Simulation summary

| Compound | Symmetry | Case | Theory | Remark | Highest-frequency Γ mode without LO–TO splitting [cm⁻¹] | expt. |
|---|---|---|---|---|---|---|
| Hf₅SiN₈ | R-3m | - | PET-MAD-S 1.6 (machine-learned potential) | without LO-TO splitting | 838 | - |
| B1 AlN | - | +1% [111] uniaxial strain | PBEsol | without LO-TO splitting | 455 | AlN (F-43m): highest zone-centre phonon = 646 cm⁻¹ (film, infrared spectroscopic ellipsometry) |
| 2H-CrSe₂ | - | (0001) plane strained biaxially by +2%, remaining dimensions unchanged | r2SCAN+rVV10 | without LO-TO splitting | 398 | - |
| ordered In₀.₅Ga₀.₅AlSe₃ | Pm | - | MACE-MPA-0 (machine-learned potential) | without LO-TO splitting | 393 | - |
| CsCl-type TiFe | - | +1.2% biaxial strain parallel to (001) | PBEsol | without LO-TO splitting | 242 | - |
| D019 YAl3 | P63/mmc | -2.4% biaxial strain in the (0001) plane | PBEsol | without LO-TO splitting | 316 | - |
| ordered BaZr₀.₅Ti₀.₅O₃ | Fm-3m | -1% biaxial strain parallel to (001) | PET-OMat-S (machine-learned potential) | without LO-TO splitting | 761 | - |
| GeHfO₄ | P-6m2 | - | MACE-MPA-0 (machine-learned potential) | without LO-TO splitting | 935 | - |
| B1 CdSe | - | +2.4% [111] uniaxial strain | PET-OMat-S (machine-learned potential) | without LO-TO splitting | 78 | unstrained CdSe (P63mc): zone-centre TO phonon = 170 cm⁻¹ |
| Ge3As4 | I-43d | -0.8% biaxial strain in the (001) plane | SevenNet-l3i5+D3(BJ) (machine-learned potential) | without LO-TO splitting | 236 | - |
| TaNb₂CN₂ | P-6m2 | - | PBEsol | without LO-TO splitting | 675 | - |
| HfCrCN | R3m | - | MACE-MPA-0 (machine-learned potential) | without LO-TO splitting | 496 | - |
| Sn₅Ge₅Si₂ | Cm | - | PET-OMat-S (machine-learned potential) | without LO-TO splitting | 373 | - |
| Ge₂BiGa₃S₈ | C222 | - | PET-OMat-S (machine-learned potential) | without LO-TO splitting | 332 | - |
| ordered LaSi₀.₅Ge₀.₅ | Pmn2₁ | - | SevenNet-l3i5 (machine-learned potential) | without LO-TO splitting | 210 | - |
| BiSbSe₃ | - | 2D sheet | WC | without LO-TO splitting | 206 | - |
| B₃NP₂ | Imm2 | - | GFN1-xTB (tight binding) | without LO-TO splitting | 914 | - |
| ordered Ga₀.₇₅Al₀.₂₅As | P-4m2 | +2% biaxial strain parallel to (001) | PET-OMat-S (machine-learned potential) | without LO-TO splitting | 354 | - |
| GaAl2As3 | Cc | - | PET-OMAD-S (machine-learned potential) | without LO-TO splitting | 349 | - |
| TiO₂ | P4₂/nmc | - | PBE+U | without LO-TO splitting | 652 | TiO2 (rutile, P42/mnm): highest zone-centre phonon = 826 cm⁻¹ (Raman) |
| tetragonal BaTiO₃ | P4mm | +3% biaxial strain parallel to (110) | LDA | without LO-TO splitting | 534 | unstrained BaTiO3 (P4mm): highest zone-centre phonon = 519 cm⁻¹ (polycrystal, Raman) |
| PbZn2S2Se | P3m1 | - | PET-MAD-S 1.6 (machine-learned potential) | without LO-TO splitting | 312 | - |
| zinc-blende GeC | F-43m | +3.6% uniaxial strain along [111], other dimensions held | PET-OMAD-S (machine-learned potential) | without LO-TO splitting | 643 | - |
| TiSi | Cmmm | - | PBEsol | without LO-TO splitting | 364 | - |
| PbBr₂ | Cmce | +1% biaxial strain parallel to (001) | LDA | without LO-TO splitting | 151 | - |
| ordered InSe₀.₅S₀.₅ | P-6m2 | - | PBE+D4 | without LO-TO splitting | 276 | - |
| delafossite CuInO₂ | - | -2% [0001] uniaxial strain | PET-OMat-S+D3(BJ) (machine-learned potential) | without LO-TO splitting | 670 | unstrained CuInO2 (3-layer polytype, R-3m): highest zone-centre phonon = 678 cm⁻¹ (powder, Raman) |
| chalcopyrite AgInSe2 | I-42d | - | PBE+D4 | without LO-TO splitting | 206 | highest zone-centre phonon = 219 cm⁻¹ (single crystal, polarised far-infrared reflectivity at room temperature) |
| cubic InP | F-43m | -2% [111] uniaxial strain | PBE+D3(BJ) | without LO-TO splitting | 305 | InP (F-43m): highest zone-centre phonon = 304 cm⁻¹ (at room temperature, by Raman scattering, on a single crystal) |
| GaP | F-43m | lattice fixed to that of InP | SCAN | without LO-TO splitting | 251 | unstrained GaP (zinc blende, F-43m): highest zone-centre phonon = 367.3 cm⁻¹ (300 K, Raman scattering) |
| HgLu₂O₄ | I4/mmm | - | MACE-MPA-0 (machine-learned potential) | without LO-TO splitting | 698 | - |
| Zr₃Ge₃N₈ | C2 | - | SevenNet-l3i5 (machine-learned potential) | without LO-TO splitting | 822 | - |